- ZrPtSi (F-43m, No. 216), fixed TiPtSi cell: PBE static k value 18.7
- delafossite LuAgO2: PBEsol static k value 11.0
- SnGe2SiO8 (Cmmm): PBEsol static k value 14.7
- zinc blende AlN, -0.8% (001) biaxial strain: PBEsol static k value 8.4 [observed: AlN (F-43m): static permittivity = 8.07 (film, from the ellipsometric dielectric function)]
- LiCuIn2S4 (I-4): PBE (remark: doubtful) static k value 10.6
- HfPtSi (F-43m, No. 216): PBEsol static k value 19.1
- nitratine (NaNO3) (R-3c): r2SCAN static k value 5.3 [observed: static permittivity = 5.2 (293 K)]
- LuBi2O4Cl (P4/mmm, No. 123), -0.5% (001) biaxial strain: PBE static k value 25.4
- smithsonite (ZnCO3), +1.6% (0001) biaxial strain: r2SCAN static k value 10.4 [observed: unstrained ZnCO3 (R-3c): static permittivity = 9.58 (powder, coaxial line at 900 MHz)]
- Sr2SnTiO6 (Fm-3m, No. 225): PBEsol static k value 49.5
- ordered Ge0.5Si0.5C (P-6m2, No. 187), -1% uniaxial deformation along [0001]: PBE+D3(BJ) static k value 16.9
- AlYO3 (P3m1), +2% biaxial strain in the (0001) plane: PBEsol static k value 15.6 [observed: unstrained AlYO3 (Pnma): static permittivity = 16 (298 K)]
- HfO2 (P42/nmc, No. 137), (001) biaxial strain, ε∥ = -3%, ε⊥ = 0: PBEsol (remark: doubtful) static k value 28.9 [observed: HfO2 (phase not stated): static permittivity = 25 (gate dielectric)]
- LuScSi2O7 (C2): PBEsol static k value 9.6
- ordered Mg0.5Cd0.5S0.5Se0.5 (P3m1, No. 156), -2.4% (10-10) biaxial strain: r2SCAN static k value 7.8
- beta-Ge3N4: r2SCAN static k value 9.3 [observed: Ge3N4 (amorphous): static permittivity = 8 (film, vapor deposited, average over growth temperatures)]
- LuGaO3 (R3c, No. 161): LDA static k value 15.0
- ordered Mg0.75Zn0.25O (Pm-3m, No. 221), -0.8% (001) biaxial strain: PBE static k value 13.5
- zinc-blende GaN (F-43m): PBEsol static k value 10.5 [observed: static permittivity = 9.3 (zincblende)]
- ordered WS0.5Se1.5 (Pmn21, No. 31), (001) biaxial strain, ε∥ = -2.25%, ε⊥ = 0: PBE+D3(BJ) (remark: doubtful) static k value 13.2
- HfSi3O8 (C222, No. 21): PBEsol static k value 14.9
- GaAlN2 (R-3m): PBEsol static k value 30.0
- NaI (Fm-3m, No. 225), -1.2% (001) biaxial strain: PBEsol static k value 6.9 [observed: unstrained NaI (Fm-3m): static permittivity = 7.304 (300 K)]
- ScAl2N3 (P63mc, No. 186), applied [1-100]–[11-20] shear of +2.25%: PBEsol static k value 10.8
- Zr2As3PS12 (Pm): PBE (remark: doubtful) static k value 12.5
- HfCl4 (C2/c, No. 15): PBE+D3(BJ) static k value 5.7
- SrMg2N2 (P-3m1), -2.4% biaxial strain in the (0001) plane: PBE static k value 19.4
- ordered Mg0.2Zn0.8O (R-3m, No. 166): PBE (remark: doubtful) static k value 24.5
- ScN (P63mc, No. 186), fixed GaN cell: PBEsol static k value 11.2 [observed: ScN (Fm-3m): static permittivity = 29.5 (film, spectroscopic ellipsometry)]
- rhombohedral ScF3 (R-3c, No. 167): PBE static k value 8.4
- Sn2GeSiO8 (P2/m), -3% biaxial strain in the (001) plane: PBEsol static k value 12.6
- Mg2GeO4 (P-3m1, No. 164): PBE static k value 9.0